vdW-DF3-opt2 gives Ga2 Nb3 [P4/mbm, tetragonal] (remark: doubtful: it includes the strain energy of another functional's geometry) a formation energy of -0.37 eV/atom. DFT (r2SCAN) gives Ir1 Sn1 [P2₁/c, monoclinic] a density of states within about 0.2 eV of the Fermi level of 0.143 states/eV per atom. DFT (r2SCAN) predicts that Pb5 Sr1 Te6 [C2/m, monoclinic] has a theoretical smallest direct gap of 1.423 eV. hybrid DFT (HSE06) predicts that La7 O12 Y1 [Pm, monoclinic] (biaxially strained by -0.8% in the (001) plane) has a volume of 15.3 Å³/atom. DFT (r2SCAN) gives FeP [I4/mmm] a magnetic moment of 0.00 μB/atom. DFT (LDA) gives Pb8Se5STe2 [F222] (remark: doubtful: it includes the strain energy of another functional's geometry) a formation energy of -0.53 eV/atom. DFT (r2SCAN) predicts that Zr2WAu [P4/mmm] has an elastic constant C13 of 121.0 GPa, an elastic constant C33 of 182.0 GPa, an elastic constant C44 of 48.86 GPa, a Poisson's ratio (Hill average) of 0.366, a longitudinal speed of sound in a polycrystal of 4.193 km/s and a transverse speed of sound in a polycrystal of 1.929 km/s. hybrid DFT (HSE06) gives Nb1 Pd8 Ti1 [P4/m, tetragonal] a theoretical band gap of 0.00 eV. DFT (PBEsol) predicts that EuFCl [P4/nmm] (+2% uniaxial strain along [001]) has a lattice constant a of 3.981 Å, a lattice constant c of 7.042 Å, a density of 6.142 g/cm³, a mean distance to the nearest neighbour of 2.650 Å, a shortest distance from Cl to its first shell of neighbours of 3.003 Å and a longest distance from Cl to its first shell of neighbours of 3.461 Å. In the lab, unstrained EuFCl (PbFCl type, P4/nmm) shows a = 4.127 Å. DFT (PBEsol) gives Fe5 Ni1 Si2 [P-4m2, tetragonal] a volume of 10.7 Å³/atom. r2SCAN+D3(BJ) gives GaAlBSb3 [Cm] a theoretical smallest direct gap of 0.612 eV. hybrid DFT (HSE06) gives Au1 Cu1 Sb1 [F-43m, cubic] a density of states within about 0.2 eV of the Fermi level of 0.279 states/eV per atom and a mean Fermi velocity of 11.73 10⁵ m/s. PET-OMat-S (machine-learned potential) gives Al1 In5 P4 Sb2 [Pmm2, orthorhombic] (remark: without LO-TO splitting) a highest zone-center phonon of 342 cm-1. PBEsol+DMFT gives S8 Sn2 Ti1 V1 [P2/m, monoclinic] (biaxially strained by +2% in the (001) plane) a largest lasting moment of a d shell in the paramagnet of 0.905 μB, a largest instantaneous moment of a d shell of 1.868 μB and a mass enhancement of the quasiparticles of 1.765. hybrid DFT (HSE06) predicts that Co1 Ga1 Ni2 [P4/mmm, tetragonal] (biaxially strained by -2% in the (001) plane) has a volume of 11.5 Å³/atom. DFT (r2SCAN) gives Ca1 Pd5 [F-43m, cubic] a theoretical band gap of 0.00 eV. PET-OMat-S (machine-learned potential) predicts that Au2 V1 [Cmcm, orthorhombic] (biaxially strained by -1.5% in the (001) plane) (remark: doubtful) has a volume of 16.4 Å³/atom. Experiment gives unstrained Au2 V1 (Cmcm) a volume of 15.93 Å³/atom (diffraction). PET-OMAD-S (machine-learned potential) predicts that K2InSbI6 [R3] has a volume of 44.1 Å³/atom. WC predicts that orthorhombic silicon disulfide has a median energy of the optical transitions of 7.226 eV. DFT (r2SCAN) gives Pt7Co4 [P-1] a volume of 14.1 Å³/atom. DFT (r2SCAN) predicts that Ag6 Sn1 [R-3m, rhombohedral] has a volume of 18.2 Å³/atom. PBEsol+DMFT predicts that Al3 Ta4 Ti1 [Fmmm, orthorhombic] has a largest lasting moment of a d shell in the paramagnet of 0.302 μB, a largest instantaneous moment of a d shell of 1.614 μB and a mass enhancement of the quasiparticles of 1.106. rVV10 predicts that B4 C1 Cl6 O1 [R3m, rhombohedral] ([0001], [11-20] shear strain component = +3%) (remark: doubtful: the result may have an error that comes from the set-up or the analysis) has a hole mass (harmonic mean over directions) of 6.064 m_e. mTASK predicts that potassium cyanide (KCN) [Cc, monoclinic] (under 1.5 GPa pressure) has a theoretical smallest direct gap of 7.444 eV.